| Crystal | Symmetry | Case | Method | Remark | Result | experimental value |
|---|---|---|---|---|---|---|
| MoSSe | - | two-dimensional (2D) nanosheet, +1% biaxial strain in its plane | PBE0@PBE | - | ionization potential (IP) 6.17 eV | - |
| MgCd5Se3Te3 | P3m1 | -0.5% uniaxial strain along [0001] | PET-OMAD-S (machine-learned potential) | - | volume per atom 30.9 Å³ per atom | - |
| InGaO3 | Cm | -1.6% uniaxial strain along [001] | CHGNet 0.3.0 (machine-learned potential) | - | volume per atom 12.7 Å³ per atom | unstrained InGaO3 (P63/mmc): volume = 11.42 Å³/atom (diffraction) |
| ScTi2FeO6 | R3 | - | MACE-MPA-0 (machine-learned potential) | - | K_0 162 GPa | - |
| orthorhombic perovskite barium metatitanate | - | -2.4% biaxial strain in the (100) plane | rigid-ion Morse (force field) | doubtful | ΔE vs. the undeformed cell 10.49 meV per atom; half-trace of the in-plane stress tensor (compression negative) -5.650 GPa | - |
| ScGa2AlO6 | R3 | - | GW (G0W0@PBE) | - | calculated VBM–CBM gap 6.10 eV | - |
| In3Al5N8 | P3m1 | +3% uniaxial strain along [0001] | PET-OMAD-S (machine-learned potential) | - | volume per atom 12.5 Å³ per atom | - |
| ReMoO6 | P21/m | +2.25% shear strain between [001] and [010] | PBE | - | mean nearest-neighbor separation 1.845 Å; shortest Re nearest-neighbour distance 1.804 Å; maximum first-shell Re–neighbour separation r_max 2.019 Å | - |
| tetragonal magnesium difluoride | - | -3.6% biaxial strain in the (001) plane | PBEsol | - | ΔE vs. the undeformed cell 19.07 meV per atom; half-trace of the in-plane stress tensor (compression negative) -7.549 GPa | - |
| Fe3Ir4Ni2Si3 | P-3m1 | - | MACE-MPA-0 (machine-learned potential) | without LO-TO splitting | top zone-centre optical mode 359 1/cm | - |
| Mg3ZnO4 | Pm-3m | +3.6% shear strain between [001] and [110] | rigid-ion Morse (force field) | - | ΔE vs. the undeformed cell 4.165 meV per atom; shear stress 3.941 GPa | - |
| La2NCl3 | Ibam | - | PBEsol | - | maximum first-shell Cl–neighbour separation r_max 3.729 Å | - |
| CuIn2Sn2 | C2/c | +0.5% biaxial strain in the (100) plane | SevenNet-l3i5 (machine-learned potential) | - | volume per atom 24.4 Å³ per atom | - |
| elemental chromium | Im-3m | - | PBEsol | - | c44 115.9 GPa; Poisson's ratio (Voigt–Reuss–Hill average) 0.283; polycrystalline longitudinal sound velocity 7.854 km/s; polycrystalline transverse sound velocity 4.319 km/s; Debye temperature Θ_D from the average sound velocity 641.3 K | C44 = 100.8 GPa (single crystal, 300 K), Poisson's ratio = 0.21 (bcc), longitudinal speed of sound = 6.61 km/s (at 293 K), transverse speed of sound = 4005 m/s (293 K), Debye temperature = 630 K (calorimetric, low-temperature limit) |
| InGa5Al2Te8 | P3m1 | - | r2SCAN+D3(BJ) | doubtful: it includes the strain energy of another functional's geometry | E_form -0.42 eV per atom | - |
| W3MoSe8 | Pmm2 | +1.6% uniaxial strain along [100] | HSE06@PBE | - | calculated minimum direct energy gap 1.588 eV | - |